| formula | symmetry | method | theoretical bandgap [eV] | lab value |
|---|---|---|---|---|
| Sn4S5Se3 | P3m1 | LDA | 0.15 | SnS1.25Se0.75 (alloy, P-3m1): optical gap 1.71 eV (300 K, piezoreflectance) |